r2SCAN meta-GGA run on OSc in R-3m, (11-20) facet, 4.9 Å film finished: surface energy = 1.3 J/m2
DFT (PBEsol) run on Hf5MnSb2 in I4/mcm, (101) facet, 4.9 Å film finished: mean nearest-neighbor separation = 2.611 Å, extent of the slab's atomic coordinates along the surface normal = 3.628 Å, shortest interatomic distance d_min = 2.110 Å
DFT (PBEsol) run on Ir5Ta4Zn in P4/mmm finished: enthalpy of formation = -0.5 eV/atom
DFT (PBEsol) run on TaTiW4 in Cmmm, (100) facet, 6.7 Å film finished: surface energy = 3.3 J/m2
rVV10 run on Se2Te in C2/m, atomically thin sheet, 4 layers finished: harmonic average of the effective mass of holes over crystal directions = 0.160 m₀
HSE06 hybrid DFT run on Sc3HfAl8 in P3m1, neutral C interstitial, 36-atom cell, from the pure elements (remark: doubtful: it includes the strain energy of another functional's geometry) finished: energy of formation = 1.6 eV
SevenNet-0 (machine-learned potential) run on NaO6RbTa2 in P4/mmm, neutral vacant O site (VO) (2-fold site), 30-atom cell, from the pure elements finished: energy of formation = 5.7 eV
SOGGA run on Fe5Ni3PdPt in Amm2, (010) facet, 3.6 Å film finished: magnetic moment = 1.8 Bohr magnetons per atom
DFT-LDA run on CoGeZr in Pnma, (001) facet, 7.1 Å film (remark: doubtful: it includes the strain energy of another functional's geometry) finished: surface energy = 2.7 J/m2
MVS run on Hf3TiS4Se4 in Cm, sheet, 2 layers finished: calculated min. direct gap = 0.618 eV
HISS run on CuNbRu in I4mm, (110) facet, 4.6 Å film (remark: doubtful: it includes the strain energy of another functional's geometry) finished: surface energy = 2.4 J/m2
MS-PBEl run on 3R β-CCuNS, substitutional Pt impurity at the Cu site (PtCu), 1 in 8 (remark: doubtful: it includes the strain energy of another functional's geometry) finished: substitution energy E_sub = 2.1 eV
optPBE-vdW run on Nb2Te3 in P21/m, (010) facet, 3.6 Å film (remark: doubtful: it includes the strain energy of another functional's geometry) finished: surface energy = 0.7 J/m2
HSE06 hybrid DFT run on Mg2HgSe3 in Cc finished: D_calc = 4.933 g cm⁻³, mean nearest-neighbor separation = 2.588 Å, a = 7.368 Å, b lattice parameter = 12.76 Å, c lattice constant = 7.392 Å, ∠(a, c) of the conventional cell = 109.6 deg
r2SCAN+rVV10 run on Cd3PbSe2Te2 in Cm, substitutional Bi impurity at the Te site (BiTe) (next to 4 Cd), 1 in 8 finished: substitution energy E_sub = 1.8 eV
rev-vdW-DF2 run on MgRu6As4 in P-6m2, neutral Mg-on-Ru antisite (4-fold site), 33-atom cell finished: D(E) averaged from about 0.4 eV below to about 0.4 eV above EF = 0.608 states/eV per atom
mBEEF run on AlB6Hf2 in P6/mmm, (10-10) facet, 18.5 Å film (remark: doubtful: it includes the strain energy of another functional's geometry) finished: surface energy = 3.4 J/m2
r2SCAN meta-GGA run on Ga4NAs3 in Amm2, neutral As vacancy (site 2 of 2), 32-atom cell finished: mean outward relaxation of the nearest neighbours around the defect = -0.267 Å, max. displacement of host atoms = 0.539 Å
rev-vdW-DF2 run on Mo6NbTa in P4/mmm, neutral Nb-on-Ta antisite defect (NbTa), 32-atom cell finished: D(E) averaged from about 0.4 eV below to about 0.4 eV above EF = 0.539 states/eV per atom
TPSSh run on AsBiO5Sr in P-1, substitutional S impurity at the O site (SO) (site 5 of 5), 1 in 30 finished: calculated largest energy gap near the Fermi level = 4.096 eV, calculated gap between the highest occupied and lowest unoccupied levels = 4.096 eV
r2SCAN+D3(BJ) run on Ca2CdI6 in P-31m finished: calculated largest energy gap near the Fermi level = 2.936 eV, calculated gap between the highest occupied and lowest unoccupied levels = 2.936 eV
HISS run on BaFeSi3 in I4mm, (100) facet, 6.4 Å film (remark: doubtful) finished: electron work function = 3.3 eV
TM run on Fe2Mn5 in C2/c (remark: doubtful: it includes the strain energy of another functional's geometry) finished: enthalpy of formation = 0.1 eV/atom
HSE06 hybrid DFT run on Sr3IrN3 in P63/m, neutral O interstitial, 28-atom cell finished: D(E) averaged from about 0.4 eV below to about 0.4 eV above EF = 0.421 states/eV per atom
DFT (PBEsol) run on Ba3O9W2 in R-3c, substitutional As impurity at the W site (AsW), 1 in 4 finished: net spin magnetisation per cell = 1 Bohr magnetons, maximum local spin moment = 0.134 Bohr magnetons
HSE06+D3 run on HfZrSe3Te in C2/m finished: mean layer spacing = 6.547 Å
PET-MAD-S 1.6 (machine-learned potential) run on TiGe2 in P6222 finished: mean atomic volume = 16 Å³ per atom [expt.: TiGe2 (Fddd): volume = 15.97 Å³/atom (diffraction)]
r2SCAN meta-GGA run on Al4CuNi2Pt in P4mm finished: D(E) averaged from about 0.4 eV below to about 0.4 eV above EF = 0.330 states/eV per atom
r2SCAN meta-GGA run on MoSi10Ta2W2 in Fmm2, neutral vacant Si site (VSi) (next to 3 Mo, 5 Si, 1 Ta and 1 W), 45-atom cell finished: mean outward relaxation of the nearest neighbours around the defect = -0.004 Å, max. displacement of host atoms = 0.143 Å
HSEsol run on L21 AlCo2Nb, substitutional Ni impurity at the Co site (NiCo), 1 in 16 finished: D(E) averaged from about 0.4 eV below to about 0.4 eV above EF = 0.138 states/eV per atom, spin polarization ratio near the Fermi energy = 72.27 %, net spin magnetisation per cell = 17 Bohr magnetons, maximum local spin moment = 1.492 Bohr magnetons
PET-OMAD-S (machine-learned potential) run on In2N4ScY in C2/m finished: enthalpy of formation = -0.9 eV/atom
SG4 run on Y5Pt4 in C2/m (remark: doubtful: it includes the strain energy of another functional's geometry) finished: enthalpy of formation = -1.0 eV/atom